Simulation summary

Compound & Space group & System & Method & Remark & Result & measured \\
\hline
cobalt disulfide (CoS$_{2}$) & #205 & alternating spin-up and spin-down (001) planes & DFT-PBEsol & - & D(E) averaged from about 0.4 eV below to about 0.4 eV above E$_{F}$ 0.755 states/eV per atom; maximum atom-resolved spin moment 0.000 Bohr magnetons; energy relative to the ferromagnetically initialized state 7.07 meV per Co atom & CoS2 (pyrite, Pa-3): ordered moment 0.9 μB (for Co, 2 K) \\
ordered HfSSe$_{0.5}$Te$_{0.5}$ & #6 & -0.5% uniaxial strain parallel to [010] & DFT-PBEsol & doubtful: the average over energy may be far from the value at the Fermi level itself, and can even change the other way & D(E) averaged from about 0.4 eV below to about 0.4 eV above E$_{F}$ 0.338 states/eV per atom & - \\
ordered Mo$_{0.25}$W$_{0.75}$Te$_{2}$ & #6 & -3.6% uniaxial strain parallel to [100] & PBE+D3(BJ) & doubtful: the cells may differ in a second way, such as a distortion that only some of them made, so their differences needn't come from the stated change & D(E) averaged from about 0.4 eV below to about 0.4 eV above E$_{F}$ 0.271 states/eV per atom; elastic strain energy 12.94 meV atom⁻¹; σ$_{uniaxial}$ (tensile > 0) -5.047 GPa & - \\
ZrTi7N8 & P2/m & - & DFT-PBEsol & - & D(E) averaged from about 0.4 eV below to about 0.4 eV above E$_{F}$ 0.399 states/eV per atom & - \\
titanium niobium tantalum oxide (TiNb$_{2}$TaO$_{8}$) & #6 & - & SCAN & - & D(E) averaged from about 0.4 eV below to about 0.4 eV above E$_{F}$ 0.482 states/eV per atom & - \\
FeTaS4 & Cmmm & +1% biaxial strain in the (001) plane & DFT-PBE & - & D(E) averaged from about 0.4 eV below to about 0.4 eV above E$_{F}$ 0.639 states/eV per atom; maximum atom-resolved spin moment 1.450 Bohr magnetons; elastic strain energy 1.636 meV atom⁻¹; mean biaxial stress (tension positive) 1.432 GPa & - \\
niobium molybdenum nitride (Nb$_{7}$MoN$_{8}$) & #25 & (010) in-plane biaxial strain of +0.8% & rev-vdW-DF2 & - & D(E) averaged from about 0.4 eV below to about 0.4 eV above E$_{F}$ 0.231 states/eV per atom & - \\
ordered MoSe$_{0.75}$Te$_{1.25}$ & #6 & pressurized to 4 GPa & r2SCAN+D3(BJ) & doubtful: the average over energy may be far from the value at the Fermi level itself, and can even change the other way & D(E) averaged from about 0.4 eV below to about 0.4 eV above E$_{F}$ 0.294 states/eV per atom & - \\
intermetallic FeZn$_{13}$ & #12 & - & DFT-PBE & - & D(E) averaged from about 0.4 eV below to about 0.4 eV above E$_{F}$ 0.295 states/eV per atom & - \\
Si6Ge3CSn2 & Cm & -0.75% biaxial strain in the (001) plane & DFT-r2SCAN & - & D(E) averaged from about 0.4 eV below to about 0.4 eV above E$_{F}$ 0.095 states/eV per atom; elastic strain energy 1.404 meV atom⁻¹; mean biaxial stress (tension positive) -1.356 GPa & - \\
intermetallic Ta$_{3}$Nb$_{4}$Ru$_{7}$ & #99 & - & DFT-PBE & - & D(E) averaged from about 0.4 eV below to about 0.4 eV above E$_{F}$ 0.910 states/eV per atom & - \\
intermetallic MnFe$_{2}$Ga & #139 & - & DFT-r2SCAN & - & D(E) averaged from about 0.4 eV below to about 0.4 eV above E$_{F}$ 0.926 states/eV per atom; spin polarization near E$_{F}$ -28.49 %; maximum atom-resolved spin moment 3.469 Bohr magnetons & - \\
W2Re2S3Se5 & P3m1 & - & PW91 & - & D(E) averaged from about 0.4 eV below to about 0.4 eV above E$_{F}$ 0.433 states/eV per atom & - \\
tantalum niobium vanadium nitride (TaNbVN$_{3}$) & #6 & (100) in-plane biaxial strain of -1.2% & DFT-r2SCAN & - & D(E) averaged from about 0.4 eV below to about 0.4 eV above E$_{F}$ 0.115 states/eV per atom; elastic strain energy 7.552 meV atom⁻¹; mean biaxial stress (tension positive) -9.742 GPa & - \\
intermetallic CaCdIn$_{10}$ & #191 & - & DFT-PBE & doubtful & D(E) averaged from about 0.4 eV below to about 0.4 eV above E$_{F}$ 0.467 states/eV per atom & - \\
intermetallic Be$_{2}$LiZnAl$_{2}$ & #6 & constrained to the Be$_{2}$CuZnAl$_{2}$ lattice & DFT-PBEsol & - & D(E) averaged from about 0.4 eV below to about 0.4 eV above E$_{F}$ 0.264 states/eV per atom & - \\
Al$_{5}$InN$_{3}$P$_{3}$ & #156 & - & DFT-PBE & - & D(E) averaged from about 0.4 eV below to about 0.4 eV above E$_{F}$ 0.077 states/eV per atom & - \\
Ti3MoAl8 & Imm2 & -1.5% biaxial strain in the (001) plane & DFT-PBE & - & D(E) averaged from about 0.4 eV below to about 0.4 eV above E$_{F}$ 0.531 states/eV per atom & - \\
intermetallic Ni$_{7}$AuIn$_{4}$ & #10 & shear strain of +4.5% between the [100] and [010] directions & DFT-r2SCAN & - & D(E) averaged from about 0.4 eV below to about 0.4 eV above E$_{F}$ 0.663 states/eV per atom; elastic strain energy 3.318 meV atom⁻¹; stress in shear 1.572 GPa & - \\
TiNb3Ru8Al4 & R-3m & +1.2% biaxial strain in the (0001) plane & MS2 & - & D(E) averaged from about 0.4 eV below to about 0.4 eV above E$_{F}$ 0.263 states/eV per atom; elastic strain energy 5.605 meV atom⁻¹; mean biaxial stress (tension positive) 5.162 GPa & - \\
intermetallic Ru$_{2}$PtAg & #156 & pressurized to 12 GPa & LDA (VWN) & - & D(E) averaged from about 0.4 eV below to about 0.4 eV above E$_{F}$ 0.664 states/eV per atom & - \\
RbAgCuBr4 & P42/mmc & - & DFT-PBEsol & - & D(E) averaged from about 0.4 eV below to about 0.4 eV above E$_{F}$ 0.198 states/eV per atom & - \\
Hf$_{3}$Se$_{8}$Te$_{2}$V$_{2}$ & #156 & +1.5% [1-100] uniaxial strain, lateral dimensions fixed & PBE+D3(BJ) & - & D(E) averaged from about 0.4 eV below to about 0.4 eV above E$_{F}$ 0.483 states/eV per atom; spin polarization near E$_{F}$ 57.00 %; maximum atom-resolved spin moment 1.362 Bohr magnetons; elastic strain energy 1.497 meV atom⁻¹; σ$_{uniaxial}$ (tensile > 0) 1.413 GPa & - \\
CaCu3Ti4O12 & Im-3 & - & DFT (LDA) & - & D(E) averaged from about 0.4 eV below to about 0.4 eV above E$_{F}$ 0.358 states/eV per atom; maximum atom-resolved spin moment 0.001 Bohr magnetons & ordered moment 1 μB (perovskite-like, powder, for Cu, neutron diffraction) \\